{"formula": "InTe-I", "xc": "PBE", "a-axis lattice constant [Å]": 8.629, "unit-cell edge length c [Å]": 7.231, "mass density [g/cm^3]": 5.981, "average nearest-neighbor distance [Å]": 3.049, "smallest interatomic separation [Å]": 2.861, "lab value": "a = 8.438, c = 7.141 Å (single crystal, 300 K, single-crystal X-ray diffraction), density 6.29 g/cm³ (tetragonal)"}